Calculated properties

compound & symmetry & system & measured & theory & remark & result \\
\hline
Be3Zr2O7 & P-421m, no. 113 & - & - & r²SCAN & - & formation enthalpy -3.25 eV/atom \\
holmium pyrogermanate (Ho2Ge2O7) & C2/m, no. 12 & - & - & a search for hops corrected in HSE06 (with a learned potential, which alone relaxed some or all structures) & here with no correction for the supercell's size & HSE06 migration barrier of interstitial Cu along the lowest-energy path 0.44 eV \\
beta-NaFeO2-type magnesium silicon nitride & - & - & - & r²SCAN & - & formation enthalpy -1.37 eV/atom \\
TiVSe4 & P2/m, no. 10 & - & - & r2SCAN+rVV10 & - & net spin moment 0.20 μB per atom \\
Cu3Si4O10(OH)2 & P-1, no. 2 & - & - & r2SCAN+U+rVV10 & - & K0 57 GPa \\
Cs2MgCl4 & I4/mmm, no. 139 & - & - & HSE06 & - & calculated minimum vertical gap between the valence and conduction bands 6.53 eV \\
Li4Sc3Zr7Ir8Cu3Sn6Sb4 & Cm, no. 8 & (010)-oriented surface & - & r²SCAN & - & specific surface energy 1.59 J m⁻² \\
Rb2Li2HfTe4 & C222, no. 21 & - & - & r2SCAN+rVV10 & - & K0 16 GPa \\
YbPdInGa & Pnma & - & - & r²SCAN & - & average volume per atom 20.3 Å3/atom \\
Rb2Cu2HfSe4 & P42/mcm & - & - & r²SCAN & - & formation enthalpy -1.14 eV/atom \\
Mo3NH3 & P-3m1, no. 164 & (0001)-oriented surface & - & r²SCAN & - & specific surface energy 0.01 J m⁻² \\
BaNd2S4 & Pnma, no. 62 & (001)-oriented surface & - & r2SCAN+rVV10 & - & specific surface energy 0.69 J m⁻² \\
K2Os2O9 & C2/c, no. 15 & - & - & r²SCAN & - & average volume per atom 17.7 Å3/atom \\
La16MnIr15O48 & P-1, no. 2 & - & - & r²SCAN & - & K0 199 GPa \\
Cu2Mg7Zn19Te27 & Imm2, no. 44 & - & - & r²SCAN & - & calculated minimum vertical gap between the valence and conduction bands 1.51 eV \\
Cs2CaAt2I2 & I4/mmm, no. 139 & - & - & r2SCAN+rVV10 & - & net spin moment 0.00 μB per atom \\
Lu17Ga18ZrO53N & P3m1 & - & - & HSE06 & - & calculated band gap Eg 3.45 eV \\
tantalum diselenide (TaSe2) & P-62c, no. 190 & - & - & r2SCAN+D4 & - & exfoliation energy per unit area 14.4 meV/Å^2 \\
Hf2Zr6B5AsN4 & P63/mmc, no. 194 & rich: N & - & r²SCAN & - & surface energy of the most stable facet and termination in the N-rich limit 1.82 J m⁻²; N-rich-limit work function ϕ of the energetically favoured termination of the easiest-to-form face 5.60 eV \\
Ti2OsO6 & P42/mnm & - & - & r²SCAN & - & average volume per atom 10.6 Å3/atom \\
In2(CN2)3 & C2, no. 5 & - & - & r²SCAN & - & K0 70 GPa \\
tetragonal dimanganese antimonide & P4/nmm, no. 129 & (001)-oriented surface, slab: large & - & r²SCAN & - & r2SCAN-calculated hydrogen adsorption energy ΔE_H 0.20 eV; r2SCAN-calculated chlorine adsorption energy ΔE_Cl -1.50 eV; r2SCAN adsorption energy of H relative to that of Cl 1.70 eV \\
TiCu2Si2 & I4/mmm & - & - & r²SCAN & - & G 58 GPa; modulus of elasticity in tension 154 GPa \\
Sc3ON2 & Immm, no. 71 & - & - & r²SCAN & - & G 157 GPa; modulus of elasticity in tension 376 GPa \\
LiAlSiTeSe3 & P1 & - & - & r2SCAN+rVV10 & - & density 3.97 g/cm³; energy above the lowest-energy combination of other phases 37 meV/atom; crystal binding energy relative to isolated atoms 3.77 eV/atom \\
(NH4)6Tl3Mg8RuF27 & P1 & - & - & HSE06 & - & calculated band gap Eg 4.22 eV \\
4H-silicon carbide & - & - & SiC (24-layer polytype, R3m): volume = 10.37 Å³/atom (diffraction) & HSE06 & - & average volume per atom 10.3 Å3/atom \\
LaAgBiSb3O11 & P23, no. 195 & - & - & r²SCAN & - & net spin moment 0.00 μB per atom \\
Sr3CdO4 & I-43m, no. 217 & - & - & r²SCAN & - & G 53 GPa; modulus of elasticity in tension 135 GPa \\
CaLaRu2Ge2 & Pmma, no. 51 & - & - & r²SCAN & - & formation enthalpy -0.66 eV/atom \\
Co5Ni & P-62m, no. 189 & (11-21)-oriented surface & - & r²SCAN & - & specific surface energy 2.53 J m⁻² \\
Ta3InC2 & P63/mmc, no. 194 & - & - & r²SCAN & - & calculated band gap Eg 0.00 eV \\